DFT results

Na<sub>2</sub>Te (space group Fm-3m), at a pressure of 4.5 GPa by LDA => atomic volume 26 Å³ per atom [expt.: Na2Te (Fm-3m) at ambient pressure: volume = 32.60 Å³/atom (diffraction)]
Sc<sub>2</sub>GaN<sub>3</sub> (space group P-3m1) by HSE06 => calculated E<sub>g</sub>^dir 3.212 eV
LaB<sub>6</sub> (space group Pm-3m) by r2SCAN => electron-phonon coupling constant λ 0.224, electronic MFP λ<sub>e</sub> (T = 300 K) 23.94 nm [expt.: electron–phonon coupling constant = 0.33 (by McMillan's formula, from superconducting transition temperature)]
TiS<sub>2</sub> (space group I4<sub>1</sub>/amd) by PBEsol => compression modulus 58 GPa [expt.: TiS2 (P-3m1): bulk modulus = 45.9 GPa]
AgCuGa (space group P3m1) by r2SCAN => atomic volume 15 Å³ per atom
GaBAs<sub>2</sub> (space group P-4m2), ε<sub>biax</sub> = +2.4% in the (001) plane by GW (G0W0@PBE) => calculated E<sub>g</sub>^dir 1.161 eV
NiCuAl (space group P3m1) by PBE => density of states within about 0.2 eV of the Fermi energy 0.538 states/eV per atom, average v<sub>F</sub> 4.876 10⁵ m/s
Cs<sub>3</sub>RbCl<sub>4</sub> (space group Pm-3m) by LDA => RbCl–CsCl mixing energy (Fm-3m endmembers as reference) 9.922 meV atom⁻¹